a Pourbaix diagram (r2SCAN, with tabulated energies of ions and oxides) predicts that Cd2Os2O7 (Fd-3m) has a largest share of its atoms other than O and H that dissolve or leave as gas from pH 5 to 9 and from 0.6 to 1 V of 100 %, a volume of the solids with oxygen that it turns into where it is least stable from pH 5 to 9 and from 0.6 to 1 V, over its own of 0.0, a largest driving force to decompose in water from pH 5 to 9 and from 0.6 to 1 V of 0.12 eV per atom and a log10 of its highest solubility in mol/kg from pH 5 to 9 and from 0.6 to 1 V of 0.00.